Simulation summary

We ran DFT (PBE) on TaZrC2 [P4/nmm] (remark: doubtful: it includes the strain energy of another functional's geometry) and found that its enthalpy of formation is -0.80 eV atom⁻¹.
When LuGa3 [Pm-3m] is calculated with rev-vdW-DF2, the DOS within ~0.2 eV of E$_F$ is 0.382 states/eV per atom, the avg. Fermi velocity v$_F$ is 8.015 10⁵ m/s, the Hill-averaged shear modulus G$_H$ is 39.08 GPa, the Hill-averaged Young's modulus is 99.08 GPa, the single-crystal elastic constant C11 is 122.1 GPa and the single-crystal elastic constant C12 is 45.60 GPa.
When 3R-silver indium oxide (+1% biaxial strain in the (0001) plane) is calculated with HSE06@PBE, the theoretical E$_g$^dir is 2.543 eV. When unstrained AgInO2 (3-layer polytype, R-3m) is measured, the smallest direct gap is 3.0 eV (powder, diffuse reflectance).
When NiSrOTe [Cmcm, No. 63] (at 2 GPa) is calculated with DFT (PBE) (remark: doubtful: the average over energy may be far from the value at the Fermi level itself, and can even change the other way), the DOS within ~0.2 eV of E$_F$ is 0.452 states/eV per atom.
We ran DFT (LDA) on ZnMg$_5$O$_6$ [C2/m, No. 12] (-1.2% uniaxial strain along [100]) and found that its harmonic mean of the directional hole effective masses is 1.681 m₀, its ΔE vs. the undeformed cell is 1.160 meV atom⁻¹ and its uniaxial stress (tension positive) is -3.416 GPa.
When WTi [R3, No. 146] is calculated with DFT (PBE), the DOS within ~0.2 eV of E$_F$ is 0.921 states/eV per atom.
We ran DFT (r2SCAN) on rhombohedral AlBiO$_3$ [R3c, No. 161] (-0.75% biaxial strain in the (0001) plane) and found that its lattice strain perpendicular to the (0001) planes is 0.265 %.
When Ba2CoMoO6 [Fm-3m] is calculated with HSE03, the highest spin moment of any atom is 2.731 μ_B. As measured, it has an ordered moment of 2 μB (for Co, 4 K, neutron diffraction).